When the (103) surface of Rh3CuAl4 [P4/mmm] is calculated with DFT (r2SCAN), the work function is 4.7 eV.

When ZrGaAuO4 [C2/m] is calculated with r²SCAN+rVV10, the volume is 14 Å³ per atom.

When Sn2TiAs4 [I4/mmm] is calculated with r²SCAN+rVV10 (remark: the magnetic order is undecided), the largest atomic moment is 0.19 μB, the magnetisation is 0.02 T, the size of the spin polarisation at Fermi level is 1 % and the lead of parallel spins over the best other order is 2 meV per magnetic atom.

We ran DFT (r2SCAN) on Ir2CrTi [I4/mmm] and found that its largest atomic moment is 2.81 μB, its magnetisation is 0.00 T, its size of the spin polarisation at Fermi level is 0.00 % and its lead of parallel spins over the best other order is -106 meV per magnetic atom.

When BiGeRuO7 [P1] is calculated with r²SCAN+rVV10, the volume is 13 Å³ per atom.

When BeGeW2Te6 [P-1] is calculated with r²SCAN+rVV10, the density is 7.33 g/cm³, the energy above competing phases is 38 meV/atom, the cohesive energy is 4.11 eV/atom and the states at Fermi level is 0.08 per eV per atom.

When rock-salt CaTe is calculated with derived from diffusion Monte Carlo on cohesion (with LDA's fixed nodes) and from the RPA on formation and cohesion (on r²SCAN's orbitals), the shortfall of the RPA's cohesive energy is 0.27 eV per atom.

As measured, VLi3O4 (Pmn21) has an optical gap of 3.87 eV (single crystal, UV-visible transmission edge). When VLi3O4 [Pmn2_1] is calculated with G0W0 with the Bethe-Salpeter equation (from r²SCAN), the calculated optical gap by G0W0 and the Bethe-Salpeter equation is 4.20 eV, the energy of the lowest direct exciton by G0W0 and the Bethe-Salpeter equation is 4.26 eV and the calculated binding energy of the exciton that the optical gap counts is 2.80 eV.

When a Mn8Ba8O21(010) slab [C2] is calculated with DFT (r2SCAN) (remark: may be polar), the surface energy is 1.0 J/m².

We ran r²SCAN+U on RhScNiO5 [I4/mmm] and found that its net magnetic moment is 0.1 μB per atom.

We ran DFT (r2SCAN) on K3SiTe3 [C2/m] and found that its net magnetic moment is 0.0 μB per atom.

Measurements on BN (F-43m) find a volume of 5.91 Å³/atom (diffraction). When BN [R3m] is calculated with HSE06+D3, the volume is 6 Å³ per atom.